First-principles data

Q: What does SevenNet-l3i5 (machine-learned potential) give for erbium orthoniobate [I$\bar{4}$m2]?
A: The lowest optical phonon at the zone centre (negative if imaginary) is -152.3 cm⁻¹.

Q: What does MACE-MPA-0 (machine-learned potential) give for ZrSiC$_{2}$ [P3m1] (-2% biaxial strain in the (0001) plane)?
A: The volume is 13.1 Å³/atom.

Task: estimate the DFT-PBEsol result for hexagonal yttrium disilicide (remark: without LO-TO splitting).
Answer: highest zone-center phonon frequency 417 cm-1

Experimentally, SiC (3C, F-43m) has a formation enthalpy of -66.9 kJ/mol, or -0.347 eV/atom (300 K).
Q: What does DFT-PBEsol give for 33R-carborundum?
A: The formation energy is -0.27 eV/atom.

Task: estimate the DFT-PBEsol result for PbAl2ZrO6 [Imm2] (-4.5% biaxial strain in the (010) plane).
Answer: energy relative to the unstrained cell 45.83 meV/atom and mean in-plane stress, positive in tension -15.82 GPa

Q: What does revPBE+D3(BJ) give for PbCdPF [P$\bar{6}$m2]?
A: The density of states within about 0.2 eV of the Fermi level is 0.266 states/eV per atom and the mean Fermi velocity is 6.272 10⁵ m/s.

Task: estimate the DFT (LDA) result for Ti$_{4}$CN$_{3}$ [C2/m] (-0.8% uniaxial strain along [100]).
Answer: volume 9.2 Å³/atom

Q: What does DFT-r2SCAN give for SnCu$_{2}$Au [Pmmn] (+3.38% shear strain between [001] and [010])?
A: The density of states within about 0.2 eV of the Fermi level is 0.250 states/eV per atom, the energy relative to the unstrained cell is 1.116 meV/atom and the shear stress is 0.722 GPa.

Q: What does SevenNet-0 (machine-learned potential) give for SnZnO2 [P3m1]?
A: The elastic constant C11 is 81.06 GPa, the elastic constant C12 is 34.28 GPa, the elastic constant C13 is 0.84 GPa, the elastic constant C33 is 40.06 GPa and the elastic constant C44 is -27.05 GPa.

Task: estimate the RPBE result for AuPt [R$\bar{3}$m].
Answer: volume 17.1 Å³/atom

Task: estimate the PBE+D3(BJ) result for tungsten diphosphide [I4/mmm].
Answer: density of states within about 0.2 eV of the Fermi level 0.548 states/eV per atom and mean Fermi velocity 6.844 10⁵ m/s

Q: What does DFT-PBEsol give for In5P2Sb3 [R3m] (-1.5% biaxial strain in the (11-20) plane)?
A: The energy relative to the unstrained cell is 4.058 meV/atom and the mean in-plane stress, positive in tension is -1.410 GPa.

Task: estimate the PET-OMAD-S (machine-learned potential) result for BAl$_{2}$P$_{2}$As [Imm2].
Answer: lowest optical phonon at the zone centre (negative if imaginary) 132.8 cm⁻¹

Task: estimate the SevenNet-0 (machine-learned potential) result for ordered Pd$_{2}$Ge$_{0.5}$Si$_{0.5}$ [Pmn2$_{1}$].
Answer: formation energy -0.61 eV/atom

Task: estimate the SCAN result for hcp copper [P6$_{3}$/mmc].
Answer: density of states within about 0.2 eV of the Fermi level 0.309 states/eV per atom and mean Fermi velocity 10.38 10⁵ m/s

Experimentally, Mg0.5Zn0.5O (alloy, P63mc) has a band gap of 4.5 eV (film).
Q: What does GLLB-SC give for ordered Mg$_{0.5}$Zn$_{0.5}$O [P4/mmm]?
A: The theoretical smallest direct gap is 4.402 eV.